Calculated properties

- α-B (R-3m), at 10 GPa: DFT-PBEsol (remark: without LO-TO splitting) highest-frequency Γ mode without LO–TO splitting 1239 1/cm
- sudburyite (PdSb), (0001) plane strained biaxially by +3%: DFT (r2SCAN) volume per atom 21.3 Å^3/atom; vs experiment: unstrained PdSb (P63/mmc): volume 20.10 Å³/atom (diffraction)
- cubic ordered Cs0.75K0.25F (Pm-3m): DFT-PBE Hill shear modulus 10.50 GPa, polycrystalline Young's modulus (Hill) 27.24 GPa, frequency of the highest optical mode at Γ in the computed cell 150.4 1/cm, Poisson's ratio (Voigt–Reuss–Hill average) 0.297, longitudinal sound velocity vl (polycrystalline) 3.016 km/s, polycrystalline transverse sound velocity 1.622 km/s
- GaAlSb2 (R-3m): LAK (remark: doubtful: it includes the strain energy of another functional's geometry) heat of formation 0.18 eV per atom
- Mg2Si (Fm-3m), -3% uniaxial strain along [001]: WC volume per atom 21.1 Å^3/atom; vs experiment: unstrained Mg2Si (Fm-3m): volume 21.34 Å³/atom (diffraction)
- hexagonal Na5Mg (P-62m): PBE+D4 volume per atom 33.8 Å^3/atom
- NaTl-type LiZn: DFT (r2SCAN) electrical resistivity at 300 K 7.3 μΩ·cm
- ZnTe: DFT-PBEsol computed bandgap energy 1.23 eV; vs experiment: band gap 2.2 eV (cubic, 298 K)
- AlB2-type NbB2: DFT-PBEsol mean density of states in a window of roughly ±0.2 eV centred on EF 0.333 states/eV per atom, average band velocity magnitude at EF 8.294 10⁵ m/s, orientationally averaged unscreened plasma frequency 8.516 eV, in-plane Drude plasma frequency 8.450 eV, ħω_p,c 8.647 eV, orientation-averaged ρλ product 6.045 10⁻¹⁶ Ω m²
- trigonal AuCuSn2 (P-3m1): DFT (r2SCAN) (remark: doubtful: it includes the strain energy of another functional's geometry) heat of formation -0.08 eV per atom
- L1₁-ordered PtCu, under uniaxial strain of +4.5% in the [0001] direction: DFT (LDA) frequency of the lowest Γ-point optical mode (negative values denote imaginary frequencies) 94.96 1/cm
- tetragonal Zn2HgSSe2 (I-4m2): Stillinger-Weber (force field) frequency of the lowest Γ-point optical mode (negative values denote imaginary frequencies) 74.07 1/cm
- rhombohedral ordered Al0.25Sc0.25In0.5N (R-3m): PET-OMAD-S (machine-learned potential) Hill shear modulus 108.5 GPa, polycrystalline Young's modulus (Hill) 275.5 GPa, C11 355.5 GPa, C12 137.6 GPa, C13 101.4 GPa, C33 404.1 GPa
- Ca2SeO (P4/mmm): DFT (LDA) (remark: doubtful: the cell and its end members may not have kept one structure) E_mix (ref. CaO and CaSe, both Fm-3m) 438.1 meV per atom
- NbRu2Ta (Fm-3m): DFT (LDA) frequency of the lowest Γ-point optical mode (negative values denote imaginary frequencies) 100.3 1/cm
- tetragonal InB3P4 (I-42m): DFT (LDA) heat of formation -0.11 eV per atom